Calculated properties

wurtzite ZnO (P63mc), +1.6% uniaxial strain along [1-100]
functional: PBE+U
atomic volume: 12 Å³ per atom
lab value: unstrained ZnO (P63mc): volume = 11.90 Å³/atom (293 K, diffraction)

BiSb₂Te₃ (P3m1)
functional: revPBE+D3(BJ)
remark: doubtful: it includes the strain energy of another functional's geometry
ΔH_f: -0.1 eV/atom